| compound | symmetry | case | lab value | theory | remark | result |
|---|---|---|---|---|---|---|
| Na₂ZnSiO₄ | Pc, monoclinic | -1.2% (001) biaxial strain | - | PBE | - | energy relative to the unstrained cell 1.059 meV/atom; mean in-plane stress, positive in tension -0.943 GPa |
| TiO₂ | P4₂/nmc, tetragonal | - | - | PBE | doubtful | lowest optical phonon at the zone centre (negative if imaginary) -49.77 cm⁻¹ |
| MnZn₃Fe₈O₁₆ | P-4m2, tetragonal | - | - | PBE+U | - | magnetic moment 1.2 μB per atom |
| defect chalcopyrite HgGa2S4 | I-4 | - | band gap = 2.84 eV (single crystal, photoelectric measurements) | LDA | - | calculated band gap 1.7 eV |
| MoReSe₃S | - | ultrathin sheet, uniaxial strain of +1.2% parallel to the shortest primitive vector | - | PBEsol | - | lattice constant a 6.396 Å; lattice constant b 11.13 Å; mean distance to the nearest neighbour 2.455 Å; height between the outermost atoms 3.578 Å; shortest distance from Se to its first shell of neighbours 2.487 Å; longest distance from Se to its first shell of neighbours 2.569 Å |
| GeSi₅ | Imm2, orthorhombic | [100]–[001] shear strain: +1.2% | - | Tersoff (force field) | - | energy relative to the unstrained cell 0.636 meV/atom; shear stress 0.821 GPa |
| ZrSeTe | - | ultrathin sheet, in-plane strain: -3%, biaxial | - | SevenNet-0 (machine-learned potential) | - | energy relative to the unstrained cell 10.70 meV/atom; mean in-plane stress, positive in tension -1.365 N/m |
| LiEu₂Ge₂ | P4/mbm, tetragonal | - | - | PBE+U | - | volume 27 Å³ per atom |
| AuAl | R-3m, rhombohedral | - | - | SevenNet-0 (machine-learned potential) | - | volume 18 Å³ per atom |
| Ag₃PS₄ | Pmn2₁, orthorhombic | - | volume = 21.32 Å³/atom (diffraction) | PBEsol | - | volume 21 Å³ per atom |
| Sb2TaNbS8 | - | sheet, +1% biaxial strain in its plane | - | PBEsol | - | work function 5.6 eV |
| GaCo₆InN₂ | P4/mmm, tetragonal | - | - | PBEsol | - | magnetic moment 0.4 μB per atom |
| BN | Fmm2, orthorhombic | -2% [001] uniaxial strain | unstrained BN (hexagonal, AA' stacking, P63/mmc): highest zone-centre phonon = 1366 cm⁻¹ (Raman spectroscopy) | GFN1-xTB (tight binding) | without LO-TO splitting | highest zone-center phonon 1312 cm⁻¹ |
| VReSe₂S₂ | - | ultrathin sheet, uniaxial strain of -0.5% in the sheet plane, transverse to the shortest primitive vector | - | r2SCAN | doubtful | ionization energy 5.5 eV |
| Ni₃Pb₂S₂ | R-3m, rhombohedral | +1.5% (0001) biaxial strain | unstrained Ni3Pb2S2 (R-3m): volume = 17.51 Å³/atom (diffraction) | PBEsol | - | volume 17 Å³ per atom |
| In₂GaScN₄ | I-4, tetragonal | +1.6% (100) biaxial strain | - | CHGNet 0.3.0 (machine-learned potential) | - | energy relative to the unstrained cell 1.474 meV/atom; mean in-plane stress, positive in tension 1.028 GPa |
| InAuP₂ | P-4m2, tetragonal | - | - | PET-MAD-S 1.6 (machine-learned potential) | doubtful: it relaxed to a cell whose proportions differ from the given one's by over 8% | volume 23 Å³ per atom |
| BaAl2HfO6 | R32 | - | - | PBE | - | calculated band gap 3.3 eV |
| Fe6AlBiN2 | Fm-3m | - | - | PET-OMat-S (machine-learned potential) | - | bulk modulus 89 GPa |
| MnCr₂O₄ | F-43m, cubic | - | - | HSE06 | - | largest spin moment on one atom 4.006 μB |
| Sn₂SeO₃ | R-3m, rhombohedral | - | - | PBEsol | without LO-TO splitting | highest zone-center phonon 532 cm⁻¹ |
| MgF₂ | P6₂22, hexagonal | - | - | PBEsol+D3 | - | electron effective mass 6.35 electron masses |
| NbV₂Si₆ | C222, orthorhombic | - | - | LDA (VWN) | - | calculated band gap 0.0 eV |
| BaVSe₃ | P6₃/mmc, hexagonal | ferromagnetically ordered | - | WC | - | magnetic moment 0.2 μB per atom |